Calculated properties

| Formula | Space group | Case | Theory | Theoretical band gap [eV] | experiment |
|---|---|---|---|---|---|
| BeTe | F-43m | +2.25% (001) biaxial strain, out-of-plane dimension fixed | mBJ | 2.59 | unstrained BeTe (zinc blende, F-43m): band gap = 2.8 eV (300 K, indirect, optical reflection) |
| marcasite-type FeSe2 | Pnnm | - | SCAN | 1.10 | band gap = 0.9 eV |
| rorisite (CaFCl) | - | P = 6 GPa | GW (G0W0 from PBEsol) | 8.59 | - |
| vacancy-ordered double perovskite Cs2PtCl6 | - | - | LAK | 2.21 | optical gap = 2.16 eV (powder) |
| LuCuS2 | P3m1 | - | DFT-LDA | 1.10 | - |
| wurtzite ZnO | P63mc | P = 2.5 GPa | GW (G0W0 from PBE) | 1.89 | ZnO (wurtzite, P63mc) at ambient pressure: band gap = 3.2 eV |
| 3C-SiC | - | P = 20 GPa | HSE06@PBE | 2.24 | SiC (3C, F-43m) at ambient pressure: band gap = 2.2 eV (bulk) |
| ordered Ge0.75Si0.25 | P-4m2 | +3% biaxial strain parallel to (001) | PBE0 | 1.12 | - |
| wurtzite GaP | P63mc | - | HSE06@PBE | 2.16 | GaP (P63mc): band gap = 2.19 eV (nanostructure, film, 10 K, photoluminescence excitation) |
| half-Heusler ZrPtGe | - | at the lattice parameters of TiPtGe | DFT (PBEsol) | 1.44 | - |
| LiNCO | R3m | - | DFT (PBEsol) | 4.65 | - |
| cubic AlP | - | - | GW (G0W0 from PBE) | 2.24 | band gap = 2.45 eV (300 K, indirect) |
| w-BN | - | P = 16 GPa | HSE06@PBE | 6.50 | BN (hexagonal, P63/mmc) at ambient pressure: band gap = 5.95 eV (single crystal, direct, estimated from experiment) |
| fcc Rh | - | - | BLYP | 0.00 | band gap = 0 eV (a metal, no gap) |
| KRuF6 | R-3m | - | HSE06@PBE | 3.55 | - |
| cooperite (PtS) | - | uniaxial strain ∥ [001]: -1.5% | GW (G0W0 from PBEsol) | 1.28 | unstrained PtS (P42/mmc): optical gap = 0.8 eV (300 K, direct) |
| GaAlSb2 | R3m | - | DFT (PBEsol) | 0.28 | - |
| Sc2InN3 | I4/mmm | +0.75% biaxial strain parallel to (001) | r²SCAN+rVV10 | 0.95 | - |
| ScAl2N3 | P3m1 | - | DFT (PBEsol) | 2.86 | - |
| zinc-blende GaAs | F-43m | - | GW (G0W0 from LDA) | 0.99 | band gap = 1.4 eV (300 K) |
| cubic SrF2 | - | - | DFT (PBEsol) | 6.95 | - |
| ordered SnSb0.25As0.75 | Pm-3m | - | SCAN | 0.00 | - |
| ordered ZnS0.5Te0.5 | P-4m2 | -1.5% biaxial strain parallel to (001) | HSEsol | 1.77 | unstrained ZnS0.5Te0.5 (alloy): band gap = 2.36 eV |
| hexagonal La2O3 | - | P = 8 GPa | GW (G0W0 from PBE) | 5.50 | La2O3 (P-3m1) at ambient pressure: band gap = 6.0 eV (approximate) |
| rock-salt BaSe | Fm-3m | at 6 GPa | optB88-vdW | 1.82 | BaSe (Fm-3m) at ambient pressure: band gap = 3.6 eV |
| AlSb | F-43m | - | DFT (PBE) | 1.23 | band gap = 1.58 eV (indirect) |
| inverse perovskite Ti3InC | - | - | vdW-DF2 | 0.00 | - |
| zinc blende AlAs | - | uniaxial strain ∥ [001]: +1% | PBE0 | 2.76 | unstrained AlAs (F-43m): band gap = 2.16 eV (298 K) |
| α-LiMgN | F-43m | - | HSE06 hybrid DFT | 3.54 | LiMgN (alloy, Fm-3m): band gap = 3.2 eV (photoacoustic spectroscopy) |
| SrGaSnH | P3m1 | - | LAK | 0.80 | - |
| LuPd2In | Fm-3m | on the lattice of ScPd2In | DFT (PBEsol) | 0.00 | - |
| periclase (MgO) | - | - | GW (G0W0 from PBE) | 7.22 | band gap = 7.77 eV (rocksalt, 300 K) |